crystal; symmetry; system; experimental value; functional; remark; result
Au4N3Br2Cl; C2; -; -; rev-vdW-DF2; doubtful; mean density of states in a window of roughly ±0.2 eV centred on EF 0.222 states/eV per atom
fcc nickel; -; -; ordered moment = 0.6 μB (for Ni, reduced to saturation at 0 K); PW91; -; "mean density of states in a window of roughly ±0.2 eV centred on EF 1.674 states/eV per atom; average Fermi velocity 2.845 10⁵ m/s; spin polarization ratio near the Fermi energy -79.54 %; maximum spin magnetic moment on a single atom 0.628 Bohr magnetons"
trigonal CrCdSTe; P3m1, trigonal; -0.5% uniaxial strain along [1-100]; -; PBEsol; -; "mean density of states in a window of roughly ±0.2 eV centred on EF 0.553 states/eV per atom; average Fermi velocity 3.489 10⁵ m/s; spin polarization ratio near the Fermi energy 1.10 %; maximum spin magnetic moment on a single atom 3.170 Bohr magnetons; elastic strain energy 0.105 meV atom⁻¹; σ_uniaxial (tensile > 0) -0.249 GPa"
TiTaO4; I-4m2; -; -; PBE; -; "mean density of states in a window of roughly ±0.2 eV centred on EF 0.688 states/eV per atom; spin polarization ratio near the Fermi energy 89.00 %; maximum spin magnetic moment on a single atom 0.520 Bohr magnetons"
monoclinic TiTa₂NbN₄; P2/m, monoclinic; -; -; LDA; -; mean density of states in a window of roughly ±0.2 eV centred on EF 0.435 states/eV per atom
tetragonal Pb₂NiN₂; I4/mmm, tetragonal; -; -; LDA; -; mean density of states in a window of roughly ±0.2 eV centred on EF 0.703 states/eV per atom
orthorhombic PtPdSi₂; Pmc2₁, orthorhombic; -1% uniaxial strain along [001]; -; revTPSS; -; mean density of states in a window of roughly ±0.2 eV centred on EF 0.247 states/eV per atom
hexagonal Ru₃Rh; P6̄m2, hexagonal; on the lattice of Ru3Co; -; r²SCAN; -; "mean density of states in a window of roughly ±0.2 eV centred on EF 0.762 states/eV per atom; average Fermi velocity 5.844 10⁵ m/s"
rhombohedral ordered Ga₀.₅Al₀.₅; R3̄m, rhombohedral; +1.5% biaxial strain in the (10-10) plane; -; PBE; -; mean density of states in a window of roughly ±0.2 eV centred on EF 0.413 states/eV per atom
A15 vanadium-gallium; -; +1.12% shear strain between [110] and [001]; -; r²SCAN; -; "mean density of states in a window of roughly ±0.2 eV centred on EF 1.698 states/eV per atom; elastic strain energy 0.061 meV atom⁻¹; shearing stress (τ) 0.156 GPa"
tetragonal ZrNbN₂; P4/mmm, tetragonal; -2% uniaxial strain along [110]; -; r²SCAN; -; "mean density of states in a window of roughly ±0.2 eV centred on EF 0.424 states/eV per atom; elastic strain energy 8.773 meV atom⁻¹; σ_uniaxial (tensile > 0) -12.82 GPa"
CoIr; R-3m; -; -; r²SCAN; not the ground state; "mean density of states in a window of roughly ±0.2 eV centred on EF 1.179 states/eV per atom; average Fermi velocity 4.178 10⁵ m/s; spin polarization ratio near the Fermi energy -31.96 %; maximum spin magnetic moment on a single atom 1.969 Bohr magnetons"
TaW5Mo2; Pm; +2% biaxial strain in the (010) plane; -; optB86b-vdW; -; mean density of states in a window of roughly ±0.2 eV centred on EF 0.444 states/eV per atom
hexagonal NbCu; P6̄m2, hexagonal; -; -; SCAN; -; "mean density of states in a window of roughly ±0.2 eV centred on EF 0.757 states/eV per atom; average Fermi velocity 5.251 10⁵ m/s"
Fe2MnNi2; I4mm; -; -; rSCAN; -; "mean density of states in a window of roughly ±0.2 eV centred on EF 0.574 states/eV per atom; spin polarization ratio near the Fermi energy -29.94 %; maximum spin magnetic moment on a single atom 3.127 Bohr magnetons"
hexagonal MoFeSn; P6₃/mmc, hexagonal; -; -; PBE; -; "mean density of states in a window of roughly ±0.2 eV centred on EF 0.788 states/eV per atom; maximum spin magnetic moment on a single atom 2.108 Bohr magnetons"
SiGa; I-4m2; -; -; LDA (VWN); -; "mean density of states in a window of roughly ±0.2 eV centred on EF 0.461 states/eV per atom; average Fermi velocity 11.10 10⁵ m/s"
WC-type niobium mononitride; P6̄m2, hexagonal; at 3 GPa; -; rSCAN; -; mean density of states in a window of roughly ±0.2 eV centred on EF 0.088 states/eV per atom
L12 AuCu3; Pm-3m; -; -; LDA; -; mean density of states in a window of roughly ±0.2 eV centred on EF 0.279 states/eV per atom
rhombohedral MgAg; R3̄m, rhombohedral; -4.5% biaxial strain in the (0001) plane; -; LDA; -; "mean density of states in a window of roughly ±0.2 eV centred on EF 0.305 states/eV per atom; elastic strain energy 40.21 meV atom⁻¹; half-trace of the in-plane stress tensor (compression negative) -8.877 GPa"
tungsten disulphide (WS₂); -; sheet; -; r²SCAN; -; mean density of states in a window of roughly ±0.2 eV centred on EF 0.391 states/eV per atom
tetragonal SnCuO₂; P4/nmm, tetragonal; -; -; rev-vdW-DF2; -; mean density of states in a window of roughly ±0.2 eV centred on EF 0.376 states/eV per atom
cubic VPt₃; Pm3̄m, cubic; -; -; PBEsol; doubtful; mean density of states in a window of roughly ±0.2 eV centred on EF 1.070 states/eV per atom
orthorhombic MoCoIr; Imma, orthorhombic; -; -; PBEsol; -; "mean density of states in a window of roughly ±0.2 eV centred on EF 1.315 states/eV per atom; spin polarization ratio near the Fermi energy -32.52 %; maximum spin magnetic moment on a single atom 0.915 Bohr magnetons"
tetragonal SrCo₂As₂; I4/mmm, tetragonal; -; -; PBEsol; -; mean density of states in a window of roughly ±0.2 eV centred on EF 1.008 states/eV per atom
trigonal NbMoSe₃Te; P3m1, trigonal; +2% biaxial strain in the (0001) plane, other dimensions held; -; r2SCAN+D3(BJ); doubtful: the average over energy may be far from the value at the Fermi level itself, and can even change the other way; mean density of states in a window of roughly ±0.2 eV centred on EF 0.509 states/eV per atom
SnCd3Se2Te2; P4mm; +3% biaxial strain in the (001) plane, other dimensions held; -; LDA; -; "mean density of states in a window of roughly ±0.2 eV centred on EF 0.251 states/eV per atom; elastic strain energy 19.22 meV atom⁻¹; half-trace of the in-plane stress tensor (compression negative) 3.802 GPa"
monoclinic CrMnB₈; C2/m, monoclinic; +2.4% uniaxial strain along [100]; -; PBE; -; "mean density of states in a window of roughly ±0.2 eV centred on EF 0.169 states/eV per atom; spin polarization ratio near the Fermi energy 26.31 %; maximum spin magnetic moment on a single atom 0.613 Bohr magnetons; elastic strain energy 6.675 meV atom⁻¹; σ_uniaxial (tensile > 0) 12.02 GPa"
hexagonal AlCu; P6̄m2, hexagonal; -1% uniaxial strain along [1-100]; -; AM05; -; "mean density of states in a window of roughly ±0.2 eV centred on EF 0.237 states/eV per atom; average Fermi velocity 8.253 10⁵ m/s; elastic strain energy 0.282 meV atom⁻¹; σ_uniaxial (tensile > 0) -0.955 GPa"
face-centered cubic platinum; -; -; shear modulus = 64 GPa (approximate, sample dependent), Young's modulus = 172 GPa (293 K), C11 = 348.7 GPa (single crystal, 300 K, inelastic X-ray scattering), C12 = 245.8 GPa (single crystal, 300 K, inelastic X-ray scattering); PBE; -; "mean density of states in a window of roughly ±0.2 eV centred on EF 1.874 states/eV per atom; average Fermi velocity 4.120 10⁵ m/s; polycrystalline shear modulus in the Voigt-Reuss-Hill approximation 53.61 GPa; Young's modulus (Voigt–Reuss–Hill average) 150.1 GPa; C11 308.1 GPa; C12 221.3 GPa"
rhombohedral SnZn₄SeTe₄; R3m, rhombohedral; -; -; rev-vdW-DF2; doubtful; mean density of states in a window of roughly ±0.2 eV centred on EF 0.219 states/eV per atom
monoclinic Ag₂CuSn; Pm, monoclinic; -; -; r²SCAN; -; mean density of states in a window of roughly ±0.2 eV centred on EF 0.259 states/eV per atom